Computed values

Calculations on BaGe2 (barium digermanide) in R-3m with r2SCAN yield an atomic volume of 29.5 Å3/atom. Measurements on BaGe2 (I41/amd) find a volume of 27.76 Å³/atom (diffraction).

Calculations on InLiSn in F-43m with PBEsol yield an atomic volume of 22.2 Å3/atom. In the lab, it shows a volume of 24.80 Å³/atom (diffraction).

With PET-OMat-S (machine-learned potential), we obtain for LuTiAl6 in P-6m2 an atomic volume of 17.2 Å3/atom.

With PET-OMat-S (machine-learned potential), we obtain for CrMn2Ni in P4/mmm (-0.75% uniaxial strain along [100]) an atomic volume of 12.2 Å3/atom.

Calculations on stannite BeCu2SnS4 with PBE0-1/3 yield an atomic volume of 18.4 Å3/atom.

Calculations on ordered Mg0.5Zn0.5O in Cmmm (+0.5% biaxial strain in the (001) plane) with PBEsol+D3(BJ)+U yield an atomic volume of 11.8 Å3/atom.

Calculations on AlB2N2P in P3m1 with LDA yield an atomic volume of 10.1 Å3/atom.

With PET-OMAD-S (machine-learned potential), we obtain for NbAgCu4 in F-43m an atomic volume of 13.1 Å3/atom.

Calculations on La2Si in Cmcm with r2SCAN yield an atomic volume of 31.0 Å3/atom.

Calculations on Al3PSb2 in P3m1 with HISS+SOC yield an atomic volume of 25.9 Å3/atom.

Calculations on NbVO5 in Ama2 (+1.2% biaxial strain in the (001) plane) with PBEsol yield an atomic volume of 20.3 Å3/atom.

Calculations on infinite-layer CaCuO2 with BLYP yield an atomic volume of 12.6 Å3/atom.

With PBEsol, we obtain for Al7P4Sb3 in R3m an atomic volume of 23.9 Å3/atom.

With LAK, we obtain for GaNbO4 (gallium niobate) in F-43m (+0.75% uniaxial strain along [110]) an atomic volume of 25.9 Å3/atom. In experiments on unstrained GaNbO4 (C2), the volume is 12.59 Å³/atom (diffraction).

Calculations on TiCu2 in Cmcm with optPBE-vdW yield an atomic volume of 13.6 Å3/atom.

With r2SCAN, we obtain for Al2NP in Pmn21 (-1% biaxial strain in the (001) plane) an atomic volume of 14.4 Å3/atom.